Computed values

| Formula | Symmetry | System | measured | Method | V/N [Å^3/atom] |
|---|---|---|---|---|---|
| cubic ZrO2 | Fm-3m | - | volume = 11.34 Å³/atom (diffraction) | r2SCAN meta-GGA | 11.0 |
| hexagonal Zr3PbC2 | P63/mmc | spin polarization neglected | - | r2SCAN meta-GGA | 16.8 |
| ThCoSi | I41md | - | - | r2SCAN meta-GGA | 19.3 |
| chalcopyrite CdSnAs2 | - | - | - | r²SCAN+rVV10 | 28.0 |